First-principles data

* Ir2 Si2 Zr1 (space group P4/nmm): r2SCAN meta-GGA atomic volume 15.7 Å^3/atom
* Mg2V2O7 (space group C2/m): r2SCAN meta-GGA atomic volume 12.0 Å^3/atom; vs measured: Mg2V2O7 (P-1): volume 12.13 Å³/atom (diffraction)
* Ni3 Os3 P4 Sc1 (space group P-6): DFT (PBEsol) atomic volume 12.8 Å^3/atom
* Hf1 Ni5 (space group F-43m): r2SCAN meta-GGA atomic volume 12.1 Å^3/atom
* MgRh3Te6 (space group Pc): r2SCAN meta-GGA atomic volume 23.8 Å^3/atom
* Cu1 Sc1 Te2 (space group I-42d): r2SCAN+D4 atomic volume 30.0 Å^3/atom
* BaSr4O5 (space group C2/m): r2SCAN meta-GGA atomic volume 18.0 Å^3/atom
* cooperite (PtS): r2SCAN+rVV10 atomic volume 18.4 Å^3/atom; vs measured: volume 18.36 Å³/atom (diffraction)